- Mg2CdWO6 (P21): HSE computed min. direct gap 4.49 eV
- Tl<sub>5</sub>LiO<sub>8</sub> (No. 216): HSE computed min. direct gap 0.42 eV, computed SOC-corrected band gap 0.39 eV, D<sub>calc</sub> 9.34 g/cm3, energy relative to the most stable decomposition products 54 meV atom⁻¹
- Cd<sub>4</sub>MgSe<sub>5</sub> (No. 156): HSE computed min. direct gap 1.70 eV, computed SOC-corrected band gap 1.57 eV, D<sub>calc</sub> 5.06 g/cm3, energy relative to the most stable decomposition products 2 meV atom⁻¹
- triclinic FeMoO4 (#2): HSE computed min. direct gap 2.00 eV
- MoMnTeO<sub>6</sub> (No. 18): r2SCAN+U+rVV10 computed min. direct gap 2.47 eV
- CePbBa<sub>2</sub>O<sub>6</sub> (No. 14): HSE computed min. direct gap 3.74 eV
- Zn<sub>4</sub>HgSe<sub>5</sub> (No. 160): HSE computed min. direct gap 1.26 eV
- Sm<sub>2</sub>Ge<sub>2</sub>O<sub>7</sub> (No. 12): HSE (remark: 4f levels left out) computed min. direct gap 5.77 eV, computed SOC-corrected band gap 5.77 eV
- In<sub>4</sub>As<sub>3</sub>P (No. 215): HSE computed min. direct gap 0.66 eV, computed SOC-corrected band gap 0.55 eV
- Li<sub>2</sub>KP (No. 191): HSE computed min. direct gap 0.54 eV, D<sub>calc</sub> 1.33 g/cm3, energy relative to the most stable decomposition products 65 meV atom⁻¹
- InAsSe (Pnma): HSE computed min. direct gap 1.27 eV
- ν-DyBO3 (P-1): r2SCAN0 (remark: 4f levels left out) computed min. direct gap 8.48 eV
- Mn<sub>2</sub>CoO<sub>4</sub> (No. 141): HSE computed min. direct gap 2.88 eV, D<sub>calc</sub> 5.10 g/cm3, energy relative to the most stable decomposition products -40 meV atom⁻¹
- dolomite-type BaTiB<sub>2</sub>O<sub>6</sub> (No. 148): HSE computed min. direct gap 4.24 eV, computed SOC-corrected band gap 4.24 eV
- RuAlSrO<sub>5</sub> (No. 15): HSE computed min. direct gap 2.47 eV
- La<sub>2</sub>O<sub>6</sub>S (No. 15): HSE computed min. direct gap 7.00 eV; vs measured: band gap 5.3 eV (monoclinic)
- Zn2As2O7 (C2/m): HSE computed min. direct gap 4.61 eV, computed SOC-corrected band gap 4.16 eV
- LiZn2GaSe4 (I-42m): HSE computed min. direct gap 2.75 eV
- tetragonal Al2BiSb (I-42d): HSE06+D3 computed min. direct gap 1.51 eV, computed SOC-corrected band gap 1.07 eV, D<sub>calc</sub> 5.46 g/cm3, energy relative to the most stable decomposition products 41 meV atom⁻¹
- WCaSr<sub>2</sub>O<sub>6</sub> (No. 14): HSE computed min. direct gap 4.70 eV, computed SOC-corrected band gap 4.61 eV; vs measured: band gap 3.51 eV (double perovskite, powder, optical gap quoted from earlier work)
- CdZn4Te5 (I-4): HSE computed min. direct gap 2.06 eV
- AlIn<sub>2</sub>P<sub>3</sub> (No. 119): HSE computed min. direct gap 2.12 eV, computed SOC-corrected band gap 2.08 eV, D<sub>calc</sub> 4.06 g/cm3, energy relative to the most stable decomposition products 16 meV atom⁻¹
- InPrRa<sub>2</sub>Se<sub>5</sub> (No. 36): HSE (remark: 4f levels left out) computed min. direct gap 1.85 eV
- Ga<sub>4</sub>CdBaO<sub>8</sub> (No. 162): HSEsol computed min. direct gap 3.91 eV, computed SOC-corrected band gap 3.83 eV, D<sub>calc</sub> 5.95 g/cm3, energy relative to the most stable decomposition products 28 meV atom⁻¹
- diopside (MgCaSi<sub>2</sub>O<sub>6</sub>): HSE computed min. direct gap 7.01 eV
- hexagonal Dy<sub>2</sub>O<sub>3</sub>: HSE (remark: 4f levels left out) computed min. direct gap 6.03 eV, computed SOC-corrected band gap 5.75 eV; vs measured: Dy2O3 (Ia-3): band gap 5.0 eV, band gap 4.8 eV
- In<sub>2</sub>Sc<sub>4</sub>O<sub>9</sub> (No. 165): PBE0 computed min. direct gap 6.29 eV, D<sub>calc</sub> 5.12 g/cm3
- BaGa2SiS6 (P1): r2SCAN+rVV10 computed min. direct gap 3.25 eV; vs measured: BaGa2SiS6 (alloy, R3): band gap 3.75 eV
- ε-V<sub>4</sub>Ag<sub>2</sub>O<sub>11</sub> (No. 12): HSE computed min. direct gap 2.11 eV
- Sc<sub>4</sub>Ba<sub>3</sub>O<sub>9</sub> (No. 166): r2SCAN0 computed min. direct gap 6.35 eV, D<sub>calc</sub> 5.37 g/cm3, energy relative to the most stable decomposition products -17 meV atom⁻¹
- Cu2InAlO4 (P-3m1): HSE computed min. direct gap 3.41 eV, D<sub>calc</sub> 5.84 g/cm3, energy relative to the most stable decomposition products 109 meV atom⁻¹
- AgLaCa<sub>2</sub>F<sub>8</sub> (No. 139): HSE computed min. direct gap 5.70 eV